First-principles data

When CsBeBN2 in Cm is calculated with r2SCAN+rVV10, the density is 4.20 g/cm³ and the cohesive energy is 5.17 eV/atom.
We ran band alignment in G0W0 (on r2SCAN's bands) on a Sc4O4SeS(01-12) slab in #164 and found that its ionisation energy by G0W0 is 5.71 eV and its electron affinity by G0W0 at the most stable face is 2.83 eV.
We ran r²SCAN on the calcium tantalum boride CaTaB4 in #191 and found that its mean surface energy of the equilibrium shape is 2.09 J/m², its flatness of the equilibrium shape is 1.35, its elongation of the equilibrium shape is 1, its sphericity of the equilibrium shape is 0.93 and its formation energy of a 5 nm particle is -0.421 eV per atom.
We ran our DFT code (PBEsol) on Ge: germanium with 1 B, 1 C and 1 H added, and 2 Ge removed, structure 9ea02a and found that its energy from the start is 1.13 eV.
When a (111)-oriented surface of V-Rh compound VRh3 in #221 is calculated with r2SCAN+rVV10, the work function is 5.16 eV.
We ran GGA-PBE on Pd4ZnGa2Al in P4/mmm and found that its density is 9.28 g/cm³, its energy above competing phases is 51 meV/atom, its cohesive energy is 3.72 eV/atom and its states at Fermi level is 0.37 per eV per atom.
When an antifluorite Rh2P(110) slab is calculated with r2SCAN+rVV10, the surface energy is 2.17 J/m2.
When the lanthanum cobalt germanide LaCo2Ge2 in #139 is calculated with GGA-PBE, the density is 7.70 g/cm³, the energy above competing phases is -39 meV/atom, the cohesive energy is 4.93 eV/atom and the states at Fermi level is 0.73 per eV per atom.
We ran r2SCAN+rVV10 on TlSbSe2 in C2/m and found that its theoretical band gap is 0.63 eV. In experiments on TlSbSe2 (monoclinic, P21), the band gap is 0.82 eV (single crystal).
When silicon–germanium containing 15% germanium and 10^18.4 boron atoms/cm³, annealed at 900 °C following growth at 900 °C in a hydrogen ambient of 10^−4 bar is calculated with VASP (PBEsol with hybrid band edges) (remark: an upper limit), the log10 of the compensating charge per cm³ is 12.
When NaB2AsO6 in #43 is calculated with r²SCAN, the magnetic moment is 0.00 μB/atom.
When the K-Au-In compound K3Au5In in #74 is calculated with r2SCAN+rVV10, the density is 8.86 g/cm³, the energy above competing phases is -4 meV/atom, the cohesive energy is 3.05 eV/atom and the states at Fermi level is 0.28 per eV per atom.
When CaAg in Cmcm is calculated with r²SCAN, the magnetic moment is 0.00 μB/atom.
When a (0001)-oriented surface of titanium silver oxide Ti2Ag2O in #164 is calculated with r²SCAN, the work function is 4.05 eV.
When Na2HfI6 in R-3 is calculated with r2SCAN+rVV10, the volume is 37.4 Å³/atom.
When HfPdGe in Pnma is calculated with r2SCAN+rVV10, the volume is 16.6 Å³/atom.
We ran r²SCAN on fluorite-type CoSi2 and found that its volume is 12.5 Å³/atom. Experiment gives CoSi2 (Fm-3m) a volume of 12.87 Å³/atom (diffraction).
We ran GGA-PBE on the lithium barium silicide LiBa2Si3 in #191 and found that its theoretical band gap is 0.00 eV.
We ran the Hubbard-I limit (on PBEsol, with multiplets scaled to measurement) on GdHSe in #187 and found that its f ion's valence in the Hubbard-I limit is 3 and its energy to bring an electron from the filled bands into the f shell, in the Hubbard-I limit is 6.4 eV.
When hexagonal Laves phase GdRu2 is calculated with r²SCAN, the formation energy is -0.26 eV/atom. Measurements on GdRu2 (P63/mmc) find a formation enthalpy of -0.2249 eV/atom (powder, direct synthesis calorimetry).
We ran HSE on NaSb(BO3)2 in #148 and found that its theoretical least direct gap is 5.94 eV.
When the thorium ruthenium boride ThRu3B2 in #191 is calculated with GGA-PBE, the formation energy is -0.50 eV/atom.
When PtSeS in #186 is calculated with r2SCAN+D4, the theoretical band gap is 0.68 eV.
When the cadmium zinc sulfide Cd3ZnS4 in #121 is calculated with HSE06+D3, the magnetic moment is 0.00 μB/atom.
We ran a learned potential, on slabs that it relaxed and DFT didn't on the calcium tin phosphide CaSn2P2 in #166 and found that its mean surface energy of the equilibrium shape, from slabs that a learned potential relaxed and DFT didn't is 0.45 J/m², its share of the equilibrium shape on its main form of face, from slabs that a learned potential relaxed and DFT didn't is 42 %, its flatness of the equilibrium shape, from slabs that a learned potential relaxed and DFT didn't is 1.64, its elongation of the equilibrium shape, from slabs that a learned potential relaxed and DFT didn't is 1 and its sphericity of the equilibrium shape, from slabs that a learned potential relaxed and DFT didn't is 0.84.
When the (001) surface of Hg5In2Te8 in I-4m2 is calculated with GGA-PBE, the ionization potential is 5.12 eV.
We ran HSE06 defect energies in mass action on Al-doped 4H-SiC (10^18.1 cm⁻³) grown at 1600 °C with an anion share of 1 and found that its log10 of the holes per cm³ is 17.12, its log10 of the compensating charge per cm³ is 12.1 and its supersaturation is -0.968 eV.
We ran r²SCAN on UAsS in P4/nmm and found that its elongation of the equilibrium shape is 1, its flatness of the equilibrium shape is 1.42, its share of the equilibrium shape on its main form of face is 42 %, its mean surface energy of the equilibrium shape is 0.77 J/m², its formation energy of a 5 nm particle is -1.345 eV per atom and its sphericity of the equilibrium shape is 0.90.
We ran r²SCAN on Na3PO4 in #114 and found that its volume is 12.0 Å³/atom.
We ran r2SCAN+rVV10 on HgTeO2F4 in #2 and found that its density is 6.22 g/cm³, its energy above competing phases is -12 meV/atom and its cohesive energy is 3.20 eV/atom.
We ran r2SCAN+rVV10 on In2GaAlO6 in P-6m2 and found that its magnetic moment is 0.00 μB/atom.
When a (0001)-oriented surface of thallium hafnium sulfide TlHfS2 in #156 is calculated with r2SCAN+rVV10, the surface energy is 0.31 J/m2.